Simulation summary

r2SCAN predicts that HfNiCu2 (Pmmn, no. 59) has an average vacancy-set energy of 1.49 eV.

r2SCAN predicts that A15 Zr3Sn (Pm-3n) has a volume per atom of 22.4 Å3/atom. In experiments on it, the volume is 22.31 Å³/atom (diffraction).

r2SCAN gives the (0001) surface of HfTi2C2Bi (P63/mmc) a specific surface energy of 0.64 J/m².

r2SCAN gives Ga2S3 (Imm2) a volume per atom of 21.9 Å3/atom. In experiments on Ga2S3 (Cc), the volume is 21.34 Å³/atom (294 K, diffraction).

r2SCAN gives the Ag2CO3 (001) surface (P21/m, no. 11) a specific surface energy of 0.34 J/m².

r2SCAN predicts that Lu2Ni2In (Cmmm, no. 65) has a shear modulus G of 44 GPa and a modulus of elasticity of 113 GPa.

r2SCAN predicts that ScZrCo2Si2 (P21/m, no. 11) has a crystal density of 5.83 g/cc, an energy above the convex hull of competing phases of -8 meV per atom, an atomization energy per atom of 5.56 eV atom⁻¹ and a DOS at the Fermi level of 0.23 per eV per atom.

r2SCAN predicts that BaSrPd2B2N2 (P4/nmm, no. 129) has a volume per atom of 15.7 Å3/atom.

r2SCAN predicts that SrIr2BeB (P4/mmm, no. 123) has a shear modulus G of 61 GPa and a modulus of elasticity of 150 GPa.

DD-r2SCANH with spin-orbit coupling gives BaGa2Te4 (Cccm, no. 66) a computed VBM–CBM gap of 1.19 eV.

r2SCAN predicts that the (110) surface of CuGe2N3 (Cmc21) has an ionization potential (IP) of 4.66 eV.

r2SCAN gives Li3CuAl2O4F2 (P63/mmc, no. 194) a crystal density of 3.88 g/cc, an energy above the convex hull of competing phases of 1 meV per atom and an atomization energy per atom of 5.21 eV atom⁻¹.

r2SCAN+rVV10 gives the Cs2PtTe2S (001) surface (P21/m, no. 11) an electron affinity Eea calculated with a semilocal XC functional of 2.23 eV and a depth of the valence band maximum below the vacuum level in semilocal DFT of 2.93 eV.

r2SCAN+rVV10 gives Sr2Ca2GeTe2 (Fdd2) a net magnetic moment μ of 0.00 μB/atom.

r2SCAN predicts that the Zr24RuW7N48 (021) surface (Cm, no. 8) has a specific surface energy of 1.00 J/m².

r2SCAN predicts that MoGaSi (Fdd2) has an incompressibility of 189 GPa.

r2SCAN predicts that double half-Heusler Ti2FeNiSb2 has a volume per atom of 16.9 Å3/atom.

HSE06 predicts that SrLaInSeS3 (Pnma, no. 62) has a computed VBM–CBM gap of 2.42 eV.

G₀W₀@r2SCAN, with the vacuum from r2SCAN gives the (010) surface of Sr3Si2O7 (P21/c) (remark: about 1.7 eV more on a face of like energy) a G0W0 ionization potential of 6.71 eV and an electron affinity from one-shot GW of -0.35 eV.

r2SCAN+rVV10 gives CsNaLi6Si8O20 (C2/m, no. 12) a volume per atom of 13.0 Å3/atom.

RPBE against the same mixture relaxed again gives Co2HfSi (Fm-3m, no. 225) (compare: mixture) an E_RPBE(compound) − E_RPBE(competing-phase mixture) of 142 meV per atom.

r2SCAN predicts that Ti2GeSi3 (Amm2) has a shear modulus G of 105 GPa and a modulus of elasticity of 248 GPa.

r2SCAN gives Cs2Sr2W3O12 (P213, no. 198) (no spin) a ΔHf of -2.65 eV atom⁻¹.

r2SCAN gives Ni2GaSi (P21, no. 4) a net magnetic moment μ of 0.00 μB/atom.